Simulation summary

- WBSe2S in P3m1, trigonal, carriers: holes: a model fitted to full electron-phonon transport (PBEsol, on bands fitted to HSE06's, with spin-orbit coupling) highest direction-averaged hole power factor (PF), modeled by a fit to full matrix elements 18 μW/(cm K²)
- ordered Ga0.5Al1.5O3 in P-1, triclinic: DFT (r2SCAN) calculated E_gap 4.7 eV; vs measured: Ga0.5Al1.5O3 (alloy, R-3c): band gap = 7.88 eV (film, XPS energy-loss onset)
- Mn2Co4AlSn in R-3m: DFT (r2SCAN) incompressibility 179 GPa
- Al2Si2O7 in C2/c, monoclinic, temperature: 300: Boltzmann equation in the hybrid HSE06 mean phonon thermal conductivity at 300 K from Boltzmann transport with the HSE06 hybrid functional 22.00 W/m-K, lattice contribution to the thermal conductivity at 300 K, minimized over direction (Boltzmann equation, HSE06 hybrid functional) 20.29 W/m-K, ratio of largest to smallest principal lattice thermal conductivity at 300 K from the phonon Boltzmann equation at the HSE06 level 1.19, HSE06-BTE average phonon linewidth normalized by frequency at 300 K 0.75 %, ratio of coherences' conductivity κ_C to total lattice thermal conductivity at 300 K (Boltzmann equation, HSE06) 2.52 %
- Ba3Al4O9 in P-31c, trigonal: DFT-PBEsol formation energy -2.9 eV atom⁻¹
- Mg4Nb2WO12 in R-3, rhombohedral: DFT (r2SCAN) atomic volume 11 Å^3/atom
- BaPd2O3 in I4_1/amd, tetragonal: DFT (r2SCAN) formation energy -1.4 eV atom⁻¹
- KZnP in P63/mmc: r2SCAN+rVV10 incompressibility 44 GPa